Computed values

* Cd₂MgO₆W in R3: DD-RSH-CAM theoretical minimum direct band gap 5.090 eV
* In3Ga3Al2P8 in R3m: HISS+SOC theoretical minimum direct band gap 2.090 eV
* Mg₂OTe₃Zn₂ in Cm: B3LYP theoretical minimum direct band gap 1.089 eV
* barium orthovanadate in R3̄m: B1WC theoretical minimum direct band gap 5.419 eV [expt.: band gap = 3.57 eV (powder, UV-vis diffuse reflectance)]
* AcInSe2 in R-3m: PBE0-1/3 theoretical minimum direct band gap 2.919 eV
* rubidium hexafluorotantalate in Fm3̄m, ε_[111] = +2%, uniaxial: r2SCANh theoretical minimum direct band gap 8.288 eV
* CsSrBiBr6 in P312, -0.8% biaxial strain in the (11-20) plane: HSE06 hybrid DFT theoretical minimum direct band gap 4.492 eV
* ordered LiCl₀.₅Br₀.₅ in P4̄m2, at p = 1 GPa: DD-r2SCANH theoretical minimum direct band gap 8.505 eV
* CaCdO₆Sn₂ in Imm2: HSE06 hybrid DFT theoretical minimum direct band gap 3.252 eV
* H₆LuNaRu in F4̄3m, [110], [001] shear strain component = +2.25%: HISS+SOC theoretical minimum direct band gap 4.735 eV
* Ag₂MgSe₄Si in I4̄2m, ε_[001] = -1.5%, uniaxial: HSE06 hybrid DFT theoretical minimum direct band gap 1.833 eV, E_strained − E_unstrained 0.588 meV/atom, longitudinal stress in uniaxial tension (+) or compression (−) -0.488 GPa
* zinc-blende Si₀.₅Ge₀.₅, (110)-plane biaxial strain: -1%: HSE06 hybrid DFT theoretical minimum direct band gap 2.674 eV
* Hg₂Mg₂S₃Se in R3m: r2SCAN+rVV10 theoretical minimum direct band gap 0.627 eV
* TlNbO4 in P2/c: r2SCAN meta-GGA theoretical minimum direct band gap 2.758 eV
* Al₂As₂InP in Cm: HSE06 hybrid DFT theoretical minimum direct band gap 2.026 eV
* ordered Sr₀.₂₅Ca₀.₇₅S in Cmmm: M06 theoretical minimum direct band gap 4.362 eV
* Ag₂BaS₄Sn in I222, ε_[010] = -1.2%, uniaxial: evGW@r2SCAN theoretical minimum direct band gap 2.555 eV
* Cs₂I₂KNaO in Immm, (001)-plane biaxial strain: -1.2%: HSE06 hybrid DFT theoretical minimum direct band gap 2.817 eV
* orthorhombic calcium metagermanate perovskite, (100)-plane biaxial strain: -1.5%: HISS theoretical minimum direct band gap 5.236 eV
* Pb₇S₂Se₃Te₂ in R3m: AM05 theoretical minimum direct band gap 1.126 eV
* LiYS2 in I41/amd, -1.6% biaxial strain in the (001) plane: DFT-LDA theoretical minimum direct band gap 1.681 eV
* MgSeTeZn in R3m, (0001)-plane biaxial strain: -0.8%: r2SCAN meta-GGA theoretical minimum direct band gap 2.167 eV
* CaCuFTe in P4/nmm: HSE06 hybrid DFT theoretical minimum direct band gap 2.665 eV
* MgGa4O7 in C2/c, at 3 GPa: WC theoretical minimum direct band gap 2.742 eV
* As₂BiCd₂SbSn₂ in C2, ε_[100] = +2.4%, uniaxial: HSE06 hybrid DFT (remark: doubtful: the gap is so narrow that the bands may be crossed or inverted) theoretical minimum direct band gap 0.089 eV
* GeN₄PbSi in Imma, same cell size and shape as SnGeSiN₄: r2SCAN meta-GGA theoretical minimum direct band gap 0.770 eV
* Cs2Rb2BeAsP in R3m, +2.25% biaxial strain in the (0001) plane, other dimensions held: r2SCAN+D3(BJ)-ATM theoretical minimum direct band gap 1.285 eV
* AlN₃Sc₂ in P3̄m1, (0001)-plane biaxial strain: -1%: HSEsol theoretical minimum direct band gap 2.926 eV, E_strained − E_unstrained 3.932 meV/atom, mean biaxial stress (tension positive) -6.080 GPa
* ordered Ga₀.₅Al₀.₅Sb in P3m1, ε_[0001] = +1%, uniaxial: M08-HX theoretical minimum direct band gap 3.210 eV
* BaPtSe₆ in P1̄: HSE06 hybrid DFT theoretical minimum direct band gap 1.762 eV, harmonic mean of the directional hole effective masses 0.836 m_e
* silicon tetrachloride in I4̄2m: DD-RSH-CAM theoretical minimum direct band gap 10.25 eV
* AgPN2 in I-42d, at 12 GPa: DFT (PBEsol) theoretical minimum direct band gap 2.875 eV